With SevenNet-0 (machine-learned potential), we obtain for a two-dimensional (2D) nanosheet of ordered InSe0.5S0.5 (biaxial strain ε∥ = -1%) a ΔE vs. the undeformed cell of 1.559 meV atom⁻¹ and a mean in-plane 2D stress (positive = tensile) of -0.746 N/m.
Calculations on GaSc5N6 (space group Cm) with PET-MAD-S 1.6 (machine-learned potential) yield a min. optical phonon freq. at Γ (imag. as negative) of 72.54 1/cm.
Calculations on rhombohedral C7 Si6 Sn1 (space group R3m, no. 160) (under uniaxial strain of -0.75% in the [0001] direction) with PBEsol yield an average electron effective mass of 0.40 mₑ.
Calculations on orthorhombic Fe1 P2 (space group Pnnm, no. 58) (keeping the FeAs2 lattice) with PBEsol yield a calculated direct band gap of 0.455 eV.
With LDA, we obtain for rhombohedral Co3 Ge1 Pt1 S2 (space group R-3m, no. 166) a magnetic moment per atom of 0.23 μB/atom.
Measurements on unstrained As1 Mn2 (P4/nmm) find a volume of 14.86 Å³/atom (diffraction). Calculations on tetragonal As1 Mn2 (space group P4/nmm, no. 129) (under uniaxial strain of +1.2% in the [110] direction) with MACE-MPA-0 (machine-learned potential) yield a volume per atom of 14.0 Å3/atom.
Calculations on 2H-Si0.5Ge0.5 with LDA yield a volume per atom of 20.8 Å3/atom.
Calculations on monoclinic ordered Zn0.5Cd0.5WO4 (space group P2, no. 3) with PBE (remark: doubtful) yield a hole effective mass (harmonic mean over directions) of 1.391 mₑ.
In experiments on Br2 Ni1 (R-3m), the ordered moment is 2 μB (for Ni). Calculations on rhombohedral Br2 Ni1 (space group R-3m, no. 166) with LDA yield a highest spin magnetic moment among all atomic sites of 1.316 μB.
When unstrained YNbO4 (β-fergusonite, C2/c) is measured, the density is 5.57 g/cm³ (calculated from cell). Calculations on YNbO4 (space group P21/c) (+1.2% uniaxial strain along [001]) with PBE yield a unit-cell parameter a of 5.897 angstrom, a cell length b of 4.963 angstrom, a c-axis length of 5.896 angstrom, a ρ_calc of 5.079 g cm⁻³, an average nearest-neighbor distance ⟨dNN⟩ of 2.021 angstrom and a minimum first-shell coordination distance d_min of Nb of 1.947 angstrom.
Calculations on TiNi2Al3 (space group P-3m1) with PBE yield a volume per atom of 14.0 Å3/atom.
With PBEsol, we obtain for monoclinic ordered Hf0.25Zr0.75Se2 (space group C2/m, no. 12) a volume per atom of 21.4 Å3/atom.
With rev-vdW-DF2, we obtain for SnBi2Te4 (space group R-3m) a volume per atom of 34.1 Å3/atom.
Calculations on LaGdV2O6 (space group P4/mmm) with HSE03 (remark: not the ground state; doubtful) yield a magnetic moment per atom of 1.10 μB/atom.
Calculations on cubic Mn2 Mo1 Pt1 (space group F-43m, no. 216) with WC yield an average DOS within approximately ±0.2 eV of the Fermi level of 1.116 states/eV per atom, an average Fermi velocity of 2.484 10⁵ m/s, a spin polarization around the Fermi energy of -9.39 % and a highest spin magnetic moment among all atomic sites of 3.161 μB.
Calculations on CuCd4As3 (space group P-6m2) (at 0.5 GPa) with LDA yield an average DOS within approximately ±0.2 eV of the Fermi level of 0.336 states/eV per atom.
With PET-OMat-S (machine-learned potential), we obtain for monoclinic Ag1 In1 S1 Se1 (space group Cc, no. 9) (remark: without LO-TO splitting) a maximum zone-center phonon frequency (no LO-TO splitting) of 287 1/cm.
Calculations on trigonal Ga1 In2 P3 (space group P3m1, no. 156) with PBEsol yield a volume per atom of 24.0 Å3/atom.
Calculations on rhombohedral Ge1 Mn1 O3 (space group R3c, no. 161) with MACE-MPA-0 (machine-learned potential) yield a min. optical phonon freq. at Γ (imag. as negative) of 138.2 1/cm.
With RPBE, we obtain for orthorhombic ordered Si0.125Ge0.875 (space group Pmm2, no. 25) (+2.25% [100]/[010] shear strain) a min. optical phonon freq. at Γ (imag. as negative) of 72.24 1/cm.
With r2SCAN, we obtain for rutile GeO2 (space group P4_2/mnm, no. 136) (-0.5% isotropic strain within the (001) plane) a ΔE vs. the undeformed cell of 0.659 meV atom⁻¹ and a direction-averaged in-plane stress σip (positive for tension) of -2.137 GPa.
Calculations on tetragonal ordered PbS0.6Te0.4 (space group I4/mmm, no. 139) with PET-MAD-S 1.6 (machine-learned potential) (remark: without LO-TO splitting) yield a maximum zone-center phonon frequency (no LO-TO splitting) of 218 1/cm.
Calculations on dolomite-type MgCdC2O6 (space group R-3) (-1.5% biaxial strain in the (0001) plane) with HSE06@PBE yield a calculated direct band gap of 6.264 eV.
With PBEsol, we obtain for In4PAs3 (space group R3m) (-1.2% uniaxial strain along [11-20]) a volume per atom of 27.4 Å3/atom.